Calculated properties

1. Hf0.25Zr0.75O2:Al (Pca2₁, 12.5% cation-site substitution, 3.12% of O sites vacant for charge balance), zero pressure, one Zr21Hf7Al4O62 SQS: r2SCAN+rVV10 (remark: not checked against measurements; a more distorted form of the stress-free polar phase is lower) lattice constant a 5.234 Å, lattice constant b 5.015 Å, lattice constant c 5.063 Å
2. Sn4AuNi2 in R-3m, no. 166: RPBE lattice constant a 4.3368 Å, lattice constant c 27.2108 Å; vs expt.: a = 4.226 Å (diffraction)
3. Ruddlesden-Popper Sr5Ti4O13 with 1 La for Sr and 1 Al for Ti in 2 formula units, lowest arrangement found, stress-free, space group C2, the ideal Ruddlesden-Popper cell's axes a ≤ b: LDA (remark: not checked against measurements; its symmetry isn't settled) lattice constant a 3.832 Å, lattice constant b 3.833 Å, lattice constant c 35.460 Å, volume per formula unit 260.40 Å³, mean bond angle at the anions that join octahedra 174.4 degrees
4. perovskite SrZrO3 with 1 Ge for Zr in 8 formula units, stress-free, space group P-1, pseudocubic axes a ≤ b ≤ c: PBEsol (remark: not checked against measurements) lattice constant a 4.053 Å, lattice constant b 4.056 Å, lattice constant c 4.060 Å, volume per formula unit 66.73 Å³, mean bond angle at the anions that join octahedra 157.8 degrees, largest deviation of a cell angle from 90° 0.2 degrees
5. BAs in F-43m, no. 216, at a fixed hydrostatic pressure of −2 GPa: RPBE lattice constant a 4.866 Å; vs expt.: BAs (cubic, F-43m) at ambient pressure: a = 4.777 Å (298 K)
6. Al3Ti in I4/mmm, no. 139, Al3Ti-type structure: PBEsol lattice constant a 3.817 Å, lattice constant c 8.558 Å
7. zinc blende GaN doped with 8.33% Fe on the cation sites, zero pressure, one Ga44Fe4N48 SQS: LDA (remark: not checked against measurements; an electronic state is unsure) lattice constant a 4.455 Å
8. zinc blende polymorph of Al0.75Sc0.25N with an anion-site As fraction of 8.33%, zero pressure, one Al36Sc12N44As4 SQS: r2SCAN (remark: not checked against measurements) lattice constant a 4.585 Å